Calculations on zinc-blende SiSn with DFT (r2SCAN) yield a median energy of the optical transitions of 3.414 eV and an energy relative to the P3m1 structure of -8.00 meV/atom.

Calculations on ZnFeIr2 (space group Fm-3m, #225) with PET-OMat-S (machine-learned potential) yield a shear modulus (Hill average) of 96.01 GPa, a Young's modulus (Hill average) of 253.7 GPa, an elastic constant C11 of 319.6 GPa, an elastic constant C12 of 194.5 GPa, an elastic constant C44 of 128.0 GPa and a Poisson's ratio (Hill average) of 0.321.

With Stillinger-Weber (force field), we obtain for zinc-blende HgSe (space group F-43m) (+2.4% shear strain between [110] and [001]) an energy relative to the unstrained cell of 1.153 meV/atom and a shear stress of 0.547 GPa.

Calculations on Ta3O8 (space group Pmma, #51) (-0.75% uniaxial deformation along [010]) with DFT (r2SCAN) yield a lattice constant a of 16.86 Å, a lattice constant b of 3.854 Å, a lattice constant c of 9.045 Å, a density of 7.579 g/cm³, a mean distance to the nearest neighbour of 1.947 Å and a shortest distance from O to its first shell of neighbours of 1.898 Å. As measured, Ta3O8 (Pmma) has a = 16.702, b = 3.84, c = 8.929 Å (diffraction, on the paper's own axes).

With hybrid DFT (HSE06), we obtain for SrSnSb2O8 (space group C2/m, #12) (remark: doubtful) a hole mass (harmonic mean over directions) of 2.468 m_e.

With DFT (PBEsol), we obtain for NbVN2 (space group P-6m2, #187) a density of states within about 0.4 eV of the Fermi level of 0.222 states/eV per atom and an energy relative to the Imm2 order of 17.77 meV/atom.

With HSE06+D3(BJ), we obtain for W2VS5Te (space group P3m1, #156) a net moment of 0.11 μB/atom.

With DFT (r2SCAN), we obtain for Fe10CoPd (space group C2/m) (+2% uniaxial strain along [010]) a net moment of 2.49 μB/atom.